Calculated properties

We ran PBE on MnFeNi6 (P4/mmm) and found that its enthalpy of formation is -0.11 eV atom⁻¹. When ordered CdSe0.5Te0.5 (R-3m) is calculated with LDA, the theoretical density is 7.575 g/cc, the avg. NN distance rNN is 2.838 angstrom, the lattice constant a is 4.032 angstrom, the length of lattice vector c is 20.15 angstrom and the mean distance between the cadmium site and the 6 closest atoms is 2.872 angstrom. When NbMoPt6 (P-6m2) is calculated with optB88-vdW, the calculated E_gap is 0.00 eV. We ran rSCAN on CoRu (P6_3/mmc) and found that its net magnetic moment μ is 1.07 Bohr magnetons per atom. When SnGeSeTe (R3m) (+2% uniaxial strain along [0001]) is calculated with LDA, the calculated minimum direct band gap is 0.317 eV. We ran PBEsol on RuCu2Al (Fm-3m) and found that its theoretical density is 8.435 g/cc, its avg. NN distance rNN is 2.536 angstrom, its lattice constant a is 5.857 angstrom and its mean distance between the copper site and the 8 closest atoms is 2.536 angstrom. We ran RPBE on a sheet of ZrMoS4 (in-plane strain: +0.5%, biaxial) and found that its workfunction is 6.04 eV. We ran PBE on BaSrTi2O6 (P4mm) (+1.6% biaxial strain in the (001) plane) and found that its calculated E_gap is 1.80 eV. Experimentally, BaSrTi2O6 (alloy, Pm-3m) has a band gap of 3.46 eV (film, optical absorption edge). We ran PBE on Li3Fe3NbO8 (R-3m) (uniaxial strain ∥ [0001]: -0.75%) and found that its mean lateral strain ε_lat is 0.096 %. When hexagonal CdTe ((0001) biaxial strain, ε = +3%) is calculated with Stillinger-Weber (force field) (remark: without LO-TO splitting), the highest-frequency Γ mode without LO–TO splitting is 164 cm⁻¹. When unstrained CdTe (F-43m) is measured, the highest zone-centre phonon is 141 cm⁻¹ (Raman scattering). When La2FeAlO6 (P4/mmm) is calculated with PBE, the softest optical mode frequency at q = 0 (negative if unstable) is 71.95 cm⁻¹. When BaFCl (P4/nmm) (keeping the PbFCl lattice) is calculated with PW91, the calculated minimum direct band gap is 5.123 eV. We ran PBEsol on NbZr2O6 (I4/mmm) ((110) biaxial strain, ε = +3.6%) and found that its average DOS within approximately ±0.2 eV of the Fermi level is 0.547 states/eV per atom, its E_strained − E_unstrained is 46.83 meV atom⁻¹ and its average of the two in-plane principal stresses (tension taken as positive) is 18.93 GPa. We ran PBE on B2 ScAl (Pm-3m) ((001) biaxial strain, ε = -2.4%) (remark: doubtful: differences from other cells or methods may come from unequal k-meshes, smearings or other settings; without LO-TO splitting) and found that its highest-frequency Γ mode without LO–TO splitting is 282 cm⁻¹. We ran PBE on tetragonal BaTiO3 (P4mm) and found that its energy per atom referenced to the Pm-3m structure is -11.77 meV atom⁻¹. We ran r2SCAN+rVV10 on Ti3Al (P6_3/mmc) (shear strain of +3.6% between the [0001] and [1-100] directions) and found that its E_strained − E_unstrained is 4.498 meV atom⁻¹ and its τ is 2.450 GPa. We ran PBEsol on Zr2Si3C5 (P3m1) and found that its hole eff. mass (directional harmonic avg.) is 0.427 m₀. We ran PET-OMAD-S (machine-learned potential) on TiSiO4 (P-6m2) (uniaxial strain ∥ [1-100]: +3%) (remark: without LO-TO splitting) and found that its highest-frequency Γ mode without LO–TO splitting is 1181 cm⁻¹. When YSc2AlN4 (C2/m) (+2% biaxial strain parallel to (100), zero out-of-plane strain) is calculated with PBE, the avg. NN distance rNN is 2.222 angstrom, the shortest center-to-vertex distance in the Y coordination polyhedron is 2.362 angstrom and the longest Y–X distance (X = first-shell neighbor) is 2.384 angstrom. When ordered Mg0.2Zn0.8S (R3m) ((0001) biaxial strain, ε = +3%) is calculated with PBE+D3, the hole eff. mass (directional harmonic avg.) is 0.489 m₀. When BN (P-6m2) (+1.5% biaxial strain in the (0001) plane) is calculated with rev-vdW-DF2 (remark: doubtful), the hole eff. mass (directional harmonic avg.) is 0.953 m₀. When Mg3SiSe (P3m1) is calculated with MACE-MPA-0 (machine-learned potential), the softest optical mode frequency at q = 0 (negative if unstable) is 57.99 cm⁻¹. We ran r2SCAN+rVV10 on SiGe (Pmm2) and found that its average volume per atom is 21.3 Å³/atom. We ran r2SCAN on ordered PbTe0.75Se0.25 (R3m) and found that its average volume per atom is 34.2 Å³/atom.